Simulation summary

SevenNet-0 (machine-learned potential) predicts that Ga3InO6 in Cm, No. 8 (uniaxially strained by +1.5% along [010]) has a volume of 12.0 Å³ per atom.
r2SCAN+D3(BJ) predicts that AsI4Li in C2/m, No. 12 has a volume of 33.4 Å³ per atom.
MACE-MPA-0 (machine-learned potential) gives Cl6CuK2Pb in Fm-3m, No. 225 (P = 1 GPa) a volume of 27.8 Å³ per atom.
rev-vdW-DF2 gives C2Ge2Si3Zr in R3m, No. 160 a volume of 15.2 Å³ per atom.
vdW-DF-cx predicts that trigonal Se in P3221, No. 154 (-0.8% isotropic strain within the (10-10) plane) has a volume of 24.1 Å³ per atom. Experimentally, unstrained Se (P3121) has a volume of 27.26 Å³/atom (diffraction).
DFT (PBEsol) predicts that NaNiO2 in P-1 has a volume of 9.8 Å³ per atom. In the lab, NaNiO2 (C2/m) shows a volume of 9.98 Å³/atom (diffraction).
DFT (PBEsol) predicts that AlGaIn2S6 in R3, No. 146 has a volume of 19.7 Å³ per atom.
PW91 gives FH3HgMg in Amm2, No. 38 a volume of 12.2 Å³ per atom.
PBE+U gives CrInO3 in Pnma, No. 62 a volume of 11.0 Å³ per atom.
DFT (PBEsol) gives C2SiW in P3m1, No. 156 a volume of 11.4 Å³ per atom.
PBE+D3(BJ) gives TaTe2 in P63mc a volume of 25.3 Å³ per atom. As measured, TaTe2 (C2/m) has a volume of 26.32 Å³/atom (diffraction).
RPBE predicts that As in Pm-3m, No. 221 has a volume of 20.8 Å³ per atom. Experiment gives As (R-3m) a volume of 21.33 Å³/atom (78 K, diffraction).